Calculated properties

Calculations on TiFe2In [P4/mmm] (90° spiral magnetic order) with r2SCAN yield a DOS within ~0.4 eV of EF of 0.686 states/eV per atom and a max. atomic spin moment ms of 2.536 μB.

Calculations on C2N2S3 [Pnma] with evGW@r²SCAN yield a theoretical energy band gap of 5.45 eV.

With r2SCAN, we obtain for FeIr4In3 [P4/mmm] (on the lattice of FeIr4Al3) a total magnetic moment per atom of 0.54 μ_B/atom.

Calculations on Nb4O5 [P4_2/nmc] with PBEsol yield a R(589 nm) of 44.59 %, an optical constant n at 589 nm of 4.301, an optical constant n at 193 nm of 1.961 and a k at 193 nm of 1.271.

With optB88-vdW, we obtain for Ti4CoCu8Al3 [P4/mmm] (at 8 GPa) a theoretical energy band gap of 0.00 eV.

With PET-OMAD-S (machine-learned potential), we obtain for Ba2Pt3CuSn4 [P-4m2] (uniaxially strained by +1.5% along [001]) an average volume per atom of 23.6 Å³ per atom.

With vdW-DF2, we obtain for La3Cu2Ge4 [C2/m] (uniaxially strained by +2.4% along [100]) a DOS within ~0.2 eV of EF of 0.473 states/eV per atom.

With HLE16, we obtain for RbK4AuAs2 [R-3m] (remark: doubtful) a mh* (harmonic average over directions) of 1.443 m₀.

Calculations on Cu2HgSiS4 [I-42m] (under 6 GPa) with r2SCAN yield a theoretical energy band gap of 0.90 eV.

With LDA, we obtain for C14 TaCo2 [P6_3/mmc] (uniaxially strained by +1.5% along [11-20]) a DOS within ~0.4 eV of EF of 1.439 states/eV per atom.

With rev-vdW-DF2, we obtain for SeOI2 [P2_1/m] (using the SOI2 cell parameters) an electron band mass of 0.33 m₀.

With TM, we obtain for Mn2PtNiN [P4/mmm] (at 10 GPa) a DOS within ~0.2 eV of EF of 0.676 states/eV per atom, a spin polarisation of the electronic states near the Fermi level of -3.82 % and a max. atomic spin moment ms of 3.272 μB.

Calculations on Cd3Be5S4Se4 [P3m1] (at 16 GPa) with HSE06 yield a unit-cell edge length a of 3.510 Å, a cell parameter along the c axis of 24.75 Å, a D_calc of 5.196 g cm⁻³, a nearest-neighbor distance averaged over all atoms of 2.150 Å, a distance from beryllium to the closest atom in its first coordination shell of 1.974 Å and a d_max from Be to its first coordination shell of 2.143 Å.

With N12, we obtain for ordered Mg0.25Hg0.75Se0.75Te0.25 [Pmm2] a R(589 nm) of 45.69 %, an optical constant n at 589 nm of 3.790, a k at 589 nm of 2.230, an optical constant n at 193 nm of 1.206 and a k at 193 nm of 1.564.

With HSE06, we obtain for Au3In [Pmmn] (+2.25% biaxial strain parallel to (001)) a theoretical energy band gap of 0.00 eV.

Calculations on CuFeBr2I2 [C2] with r²SCAN+rVV10 yield an electron band mass of 5.01 m₀.

Calculations on GaSb3S3Te3 [Pm] (uniaxially strained by -1% along [010]) with r²SCAN+D3(BJ) yield an average volume per atom of 27.4 Å³ per atom.

With optB88-vdW, we obtain for AuIF6 [Immm] an average volume per atom of 22.2 Å³ per atom.

With N12-SX, we obtain for CdPbF6 [R-3] (under 6 GPa) a theoretical minimum direct band gap of 4.336 eV.

With HISS, we obtain for NiAu4Cu3 [Pmmm] (remark: doubtful: it relaxed to a cell whose proportions differ from the given one's by over 8%) a theoretical energy band gap of 0.00 eV.

Calculations on CoGa2O6 [Pnnm] (spins ferromagnetic) with optB88-vdW yield a DOS within ~0.4 eV of EF of 0.508 states/eV per atom, a spin polarisation of the electronic states near the Fermi level of -68.46 % and a max. atomic spin moment ms of 1.093 μB.

Calculations on TiTaW4 [F-43m] with SevenNet-0 (machine-learned potential) yield a compression modulus of 229 GPa.

Calculations on Sc5Ni [C2/m] with PBEsol yield an average volume per atom of 20.8 Å³ per atom.

With HSE06+D3(BJ), we obtain for C12H14N4O6Cd [P-1] (remark: doubtful) a mh* (harmonic average over directions) of 2.976 m₀.

Calculations on ordered Sb2S0.5Se2.5 [C2/m] with r²SCAN-L (remark: doubtful: it includes the strain energy of another functional's geometry) yield a ΔEf of -0.20 eV/atom.

With PBEsol, we obtain for AuAgS4 [P2/c] (+3% biaxial strain in the (001) plane) an average volume per atom of 20.4 Å³ per atom.

With RS-DDH, we obtain for ZrPtSSe3 [Pm] a theoretical energy band gap of 0.75 eV.

Calculations on HfZrB [P2/m] (+1.6% biaxial strain parallel to (001)) with r2SCAN yield an average volume per atom of 17.0 Å³ per atom.

Calculations on Ti2MoPt [P4/mmm] with optB88-vdW yield a ΔEf of -0.65 eV/atom.

Calculations on boron nitride [F-43m] with HSE06 yield a theoretical minimum direct band gap of 10.65 eV and an optical transition energy (median) of 14.39 eV. Experimentally, BN (hexagonal layered, P63/mmc) has a smallest direct gap of 6.36 eV (film, 300 K, photocurrent excitation spectroscopy).

With GAM, we obtain for C6H6INO [P2_1] (under 1 GPa) a mh* (harmonic average over directions) of 1.538 m₀.

With r2SCAN, we obtain for CrRu2MgZn [Pmmn] a unit-cell edge length a of 2.950 Å, a unit cell dimension b of 16.18 Å, a cell parameter along the c axis of 5.861 Å, a D_calc of 8.163 g cm⁻³, a nearest-neighbor distance averaged over all atoms of 2.569 Å and a distance from chromium to the closest atom in its first coordination shell of 2.498 Å.